| formula | symmetry | case | method | static dielectric constant | experiment |
|---|---|---|---|---|---|
| AlB4N5 | No. 160 | - | PBEsol | 8.3 | - |
| Ruddlesden–Popper Ti2Sr3O7 | - | +1.5% shear deformation between [100] and [001] | PBEsol | 128.7 | unstrained Ti2Sr3O7 (Ruddlesden-Popper n=2, I4/mmm): static permittivity 57.9 (ceramic, 300 K, dielectric measurement) |
| Na3Ba2CaP2Sb | Amm2 | - | r2SCAN | 21.9 | - |
| scheelite hafnium germanate | - | - | PBEsol | 17.8 | - |